Simulation summary

We ran PBEsol on YGa<sub>3</sub> (space group #221) (remark: without LO-TO splitting) and found that its ω<sub>max</sub>(Γ) is 212 cm⁻¹. When BeSe (space group #225) is calculated with PBEsol, the VRH shear modulus G is 72.44 GPa, the VRH-averaged elastic modulus E is 173.0 GPa, the energy relative to zinc blende is 477.4 meV/atom, the Poisson's ratio (Voigt–Reuss–Hill average) is 0.194, the longitudinal wave velocity of the polycrystalline aggregate is 6.150 km/s and the transverse sound velocity v<sub>t</sub> of the polycrystalline aggregate is 3.789 km/s. When CuSbSe<sub>2</sub> (space group #166) is calculated with PBEsol+SOC, the cell volume per atom is 20.5 A^3/atom. When NaAgF<sub>2</sub> (space group #123) is calculated with BLYP, the ΔH<sub>f</sub> is -2.07 eV atom⁻¹. We ran r2SCAN on WMoSe<sub>2</sub>Te<sub>2</sub> (space group #156) (+0.75% biaxial strain in the (0001) plane) and found that its harmonic mean of the directional hole effective masses is 0.908 mₑ. We ran PBEsol on CuCd2ZnO4 (space group P3m1) and found that its ΔH<sub>f</sub> is -0.90 eV atom⁻¹. When a sheet of AlN is calculated with PW91, the theoretical minimum direct band gap is 3.608 eV. When NaCl (Fm-3m) is measured, the formation enthalpy is -414 kJ/mol (298 K). We ran PBE+D4 on rock-salt NaCl (space group #225) and found that its ΔH<sub>f</sub> is -1.94 eV atom⁻¹. When MoWS4 (space group P-6m2) (-1% biaxial strain in the (0001) plane) is calculated with optB88-vdW, the lowest optical-branch frequency at the BZ center (negative for an imaginary mode) is 28.60 cm⁻¹. We ran PET-OMat-S (machine-learned potential) on HfSnO4 (space group Cmmm) (-1.5% biaxial strain in the (001) plane) and found that its cell volume per atom is 12.4 A^3/atom. When HfZr<sub>2</sub>TiSi<sub>4</sub> (space group #6) is calculated with PBEsol, the shortest bond length from Zr to its first coordination sphere is 2.684 Å and the longest Zr bond length in the first coordination shell is 2.923 Å. When GaAl3PAs3 (space group R3m) (-1% biaxial strain in the (0001) plane) is calculated with PET-MAD-S 1.6 (machine-learned potential), the cell volume per atom is 21.9 A^3/atom. We ran r2SCAN+D3(BJ) on Ge<sub>2</sub>CO<sub>2</sub> (space group #119) (+1% biaxial strain in the (001) plane) and found that its strain energy per atom is 2.134 meV/atom and its mean biaxial stress (tension positive) is 2.976 GPa. We ran PBE+D3(BJ) on Ta2Mo2O11 (space group R-3m) and found that its cell volume per atom is 15.7 A^3/atom. We ran SCAN on NbMoSe<sub>2</sub>Te<sub>2</sub> (space group #187) (remark: doubtful: it includes the strain energy of another functional's geometry) and found that its ΔH<sub>f</sub> is -0.50 eV atom⁻¹. When Hf<sub>2</sub>TiS<sub>6</sub> (space group #164) (on the lattice of Hf2TiSe6) is calculated with HSE06, the theoretical minimum direct band gap is 1.499 eV. When LaYPt<sub>4</sub>Ga<sub>4</sub> (space group #99) (-2% biaxial strain in the (001) plane) is calculated with PBEsol, the strain energy per atom is 6.783 meV/atom and the mean biaxial stress (tension positive) is -2.970 GPa. We ran PBEsol on ZrWSi<sub>4</sub> (space group #22) (on the lattice of TiWSi4) and found that its total DOS at the Fermi energy is 0.288 states/eV per atom. In experiments on GeO2 (P42/mnm), the band gap is 4.6 eV (rutile, single crystal, spectroscopic ellipsometry). When rutile GeO<sub>2</sub> (space group #136) (started as Pnnm) is calculated with GW (G0W0@PBE), the theoretical minimum direct band gap is 3.263 eV. We ran PBE+D3(BJ) on Cd<sub>2</sub>AsI (space group #156) (+4.5% shear strain between [0001] and [1-100]) and found that its lowest optical-branch frequency at the BZ center (negative for an imaginary mode) is 24.01 cm⁻¹. When a sheet of Sb2OS2 (+1.2% uniaxial strain in its plane, at right angles to a shortest lattice vector) is calculated with r2SCAN, the theoretical bandgap energy is 2.29 eV. When InGa3As2Sb2 (space group Amm2) (+1.5% biaxial strain in the (010) plane) is calculated with r2SCAN, the strain energy per atom is 4.130 meV/atom and the mean biaxial stress (tension positive) is 1.699 GPa. When BaCoCO2 (space group P4/mmm) is calculated with CHGNet 0.3.0 (machine-learned potential), the bulk modulus B<sub>0</sub> is 124 GPa. We ran PBEsol on RuRh<sub>3</sub>Co<sub>2</sub> (space group #12) and found that its magnetization M is 0.44 μ_B/atom.